Task: estimate the LAK result for SnSi3 (R-3m) (on the lattice of GeSi3).
Answer: calculated VBM–CBM gap 0.30 eV

Q: What does HSE06@PBE give for In3Ga2AlP6 (P3m1) (+1.2% biaxial strain in the (0001) plane)?
A: The calculated VBM–CBM gap is 1.46 eV.

Q: What does DFT-LDA give for L12 titanium trialuminide (Pm-3m)?
A: The volume per atom is 14.8 A^3/atom.

Task: estimate the DFT-LDA result for KNa2Cl3 (Immm).
Answer: volume per atom 23.3 A^3/atom

Q: What does HSE give for ScAlO3 (R3c)?
A: The calculated VBM–CBM gap is 6.73 eV.

Task: estimate the r²SCAN result for ScGaMgO4 (R3m) (remark: doubtful).
Answer: hole effective mass mh* harmonically averaged over directions 1.447 m_0

Q: What does rev-vdW-DF2 give for NbSeS (P-3m1)?
A: The formation energy per atom is -1.03 eV/atom.

Q: What does GGA-PBEsol give for bismuth oxyselenide (Bi2O2Se) (I4/mmm) (-0.75% uniaxial strain along [001])?
A: The volume per atom is 18.7 A^3/atom.
In experiments on unstrained Bi2O2Se (I4/mmm), the volume is 18.49 Å³/atom (diffraction).

Task: estimate the PET-OMat-S (machine-learned potential) result for FeNi3B2 (Fmm2) (+1% uniaxial strain along [010]) (remark: not the ground state).
Answer: ΔE vs. the undeformed cell 0.829 meV atom⁻¹ and uniaxial stress (+ tensile, − compressive) 2.862 GPa

Task: estimate the GGA-PBEsol result for Sc3In2N5 (R-3m) (-3% biaxial strain in the (0001) plane).
Answer: average electron effective mass 0.54 m_0

Q: What does SevenNet-0 (machine-learned potential) give for Fe4AsP (P4mm)?
A: The volume per atom is 12.0 A^3/atom.

Q: What does GGA-PBEsol give for w-BN (P63mc)?
A: The bulk modulus K is 387 GPa.
In experiments on BN (P63mc), the bulk modulus is 375 GPa (wurtzite).

Q: What does GGA-PBEsol give for Rh4CoAl3 (P3m1)?
A: The a-axis lattice constant is 2.769 Å, the lattice parameter c is 15.99 Å, the mass per unit volume is 8.625 g cm⁻³ and the mean nearest-neighbour distance is 2.507 Å.

Q: What does GGA-PBE give for Tc2FeAs (I-4)?
A: The magnetic moment is 0.52 μB per atom.

Q: What does AM05 give for La5AlO9 (P3m1)?
A: The volume per atom is 15.1 A^3/atom.

Q: What does r²SCAN give for CdCo4O5 (I-4m2)?
A: The electronic DOS in a window of about ±0.2 eV centered on the Fermi energy is 0.236 states/eV per atom, the spin polarisation near the Fermi level is -84.82 % and the largest on-site spin moment is 2.632 μB.